First-principles data

## ZrIn6 [Fm-3m, no. 225], neutral H at an interstitial site (H_i), 28-atom cell
r2SCAN+rVV10 results
DOS within ~0.4 eV of EF: 0.489 states/eV per atom

## ordered Zn2Sn0.5Ge0.5O4 [C2/m, no. 12], neutral antisite Ge on the Zn sublattice (Ge_Zn) (4-fold site), 28-atom cell, from the pure elements
DFT-PBEsol results
formation energy: 2.02 eV

## UAsTe [P4/nmm, no. 129], P atom occupying a Te lattice site (P_Te), 1 in 8
DFT (r2SCAN) results
DOS within ~0.4 eV of EF: 0.860 states/eV per atom
degree of spin polarisation around EF: 76.44 %
net spin magnetization integrated over the cell: 18.72 μ_B
maximum spin magnetic moment on a single atom: 2.440 μ_B

## Mg3Hf2 [R-3m], neutral Mg vacancy (next to 12 Mg), 35-atom cell, Mg-rich
PET-MAD-S 1.6 (machine-learned potential) results
formation energy: 0.96 eV

## SbAsTe3 [C2/m, no. 12], 2D slab, 2 layers
rVV10 results
conduction band minimum below the vacuum level: 4.48 eV

## ordered AgIn0.5Ga0.5Te2 [I-42m, no. 121], neutral Te vacancy (V_Te), 32-atom cell
HLE16 results
calculated largest spacing between adjacent energy levels near the Fermi level: 0.693 eV
calculated highest occupied to lowest unoccupied eigenvalue gap: 0.693 eV
experiment: AgIn0.5Ga0.5Te2 (alloy, I-42d): band gap 1.14 eV (film, optical absorption)

## NaLiSeO4 [I-4, no. 82]
SevenNet-0 (machine-learned potential) results
elastic stiffness coefficient c44: 13.91 GPa
Poisson's ratio (Voigt–Reuss–Hill average): 0.340
isotropic aggregate VP: 4.175 km s⁻¹
shear sound speed (polycrystalline): 2.057 km s⁻¹
θD from elastic constants: 275.3 K

## (0 0 1) V11Ru surface [Immm, no. 71], 18.7 Å film
DFT (r2SCAN) results
DOS within ~0.2 eV of EF: 1.247 states/eV per atom

## (1 0 0) SrCa2Ga2 surface [I4/mmm, no. 139], 14.5 Å film
DFT-PBEsol results
surface energy γ: 0.58 J/m²

## AuCu2In [I-4m2, no. 119], Ag atom occupying an Au lattice site (Ag_Au), 1 in 9
DFT (r2SCAN) results
DOS within ~0.4 eV of EF: 0.279 states/eV per atom

## VNi3RuSi3 [I212121]
PET-OMat-S (machine-learned potential) results
shear sound speed (polycrystalline): 2.776 km s⁻¹
θD from elastic constants: 408.2 K

## (1 0 0) Rb2HgGeSe4 surface [I-4, no. 82], 11.6 Å film
hybrid DFT (HSE06) results
calculated minimum direct band gap: 2.204 eV

## Nb3W [R-3m, no. 166]
PET-MAD-S 1.6 (machine-learned potential) results
remark: without LO-TO splitting
maximum zone-center phonon frequency (no LO-TO splitting): 187 cm^-1

## Hf2Ge [I4/mcm, no. 140], Ir atom occupying a Hf lattice site (Ir_Hf), 1 in 16
TM results
remark: doubtful: it includes the strain energy of another functional's geometry
substitution energy E_sub: 1.33 eV

## (1 0 0) CuGa2AsTe2 surface [I-4m2, no. 119], 6.2 Å film
MS0 results
remark: doubtful: it includes the strain energy of another functional's geometry
surface energy γ: 0.52 J/m²

## CoPdGe2Si2 [R3m], (11-20) surface, 7.9 Å film
r2SCAN+rVV10 results
DOS within ~0.2 eV of EF: 0.432 states/eV per atom

## neptunium monosulfide [Pm-3m, no. 221], neutral Np vacancy (V_Np), 32-atom cell
hybrid DFT (HSE06) results
net spin magnetization integrated over the cell: 69.07 μ_B
maximum spin magnetic moment on a single atom: 3.877 μ_B

## TiRh6Al5 [Cmmm, no. 65], neutral Rh vacancy (V_Rh) (next to 7 Al and 1 Ti), 36-atom cell, from the pure elements
r2SCAN+rVV10 results
remark: doubtful: it includes the strain energy of another functional's geometry
formation energy: 2.00 eV

## Pt3Ir2Al [Cmmm, no. 65]
optB88-vdW results
DOS within ~0.4 eV of EF: 1.016 states/eV per atom

## ZnBi2F12, neutral Bi vacancy (V_Bi) in a sheet, 30-atom cell
DFT (r2SCAN) results
net spin magnetization integrated over the cell: 1 μ_B
maximum spin magnetic moment on a single atom: 0.610 μ_B

## In2Ga2Al2N3AsP2 [P1, no. 1]
DFT (LDA) results
remark: doubtful: it includes the strain energy of another functional's geometry
ΔE_mix vs. R3 Ga4Al2N3AsP2 and R3 In4Al2N3AsP2: -48.33 meV per atom

## FeNi7 [P-6m2, no. 187]
PET-OMat-S (machine-learned potential) results
elastic stiffness coefficient c44: 60.18 GPa
Poisson's ratio (Voigt–Reuss–Hill average): 0.307

## HfZrBiSb, thin film exposing the (11-20) face, about 10 Å thick, with Pb for the outermost Bi
DFT (LDA) results
calculated bandgap: 0.00 eV

## (0 0 1) Mg3MoN4 surface [C2/m, no. 12], 12.1 Å film
DFT-PBEsol results
surface energy γ: 1.08 J/m²